Simulation summary

Cd4MgSe5 (I-4m2) by PBEsol => elastic constant C13 45.39 GPa, elastic constant C33 61.36 GPa, elastic constant C44 22.28 GPa, Poisson's ratio (Hill average) 0.365, longitudinal speed of sound in a polycrystal 3.714 km/s, transverse speed of sound in a polycrystal 1.713 km/s
delta′-niobium(III) nitride (P63/mmc), +1.6% (0001) biaxial strain by r2SCAN => volume 10.9 Å³/atom; vs observed: unstrained NbN (P63/mmc): volume = 10.55 Å³/atom (diffraction)
sodium ferrite (C2/m), +1% (001) biaxial strain by r2SCAN => net moment 0.00 μB/atom; vs observed: unstrained NaFeO2 (R-3m): saturation moment per atom = 1.25 μB (in a saturating field, pulsed-field magnetization to 25 T)
chromic anhydride (Ama2) by SevenNet-0+D3(BJ) (machine-learned potential) => volume 13.9 Å³/atom; vs observed: volume = 14.71 Å³/atom (diffraction)
VNbO4 (Cmmm) by LDA => net moment 0.30 μB/atom
CSi5 (P3m1) by PBE => volume 17.0 Å³/atom
Sr2TiMnO6 (P4/mmm), shear strain of +3% between the [110] and [001] directions by PBE (remark: not the ground state) => net moment 0.30 μB/atom
zinc-blende gallium(III) antimonide, uniaxial strain ∥ [111]: +3% by MACE-MPA-0 (machine-learned potential) (remark: without LO-TO splitting) => top optical phonon 196 cm-1; vs observed: GaSb (F-43m): highest zone-centre phonon = 226 cm⁻¹ (by Raman scattering, on a bulk sample)